Computed values

Q: What does HSE06+D3(BJ) give for a neutral vacancy on the Ga sublattice in Ga<sub>2</sub>Te<sub>5</sub> (C2/m, No. 12) (calculated in a cell of 35 atoms)?
A: The calculated largest E<sub>g</sub> near the Fermi energy is 0.503 eV and the calculated gap between the highest occupied and lowest unoccupied levels is 0.000 eV.
When Ga2Te5 (I4/m) is measured, the smallest direct gap is 1.36 eV (film, optical absorption corrected for scattering).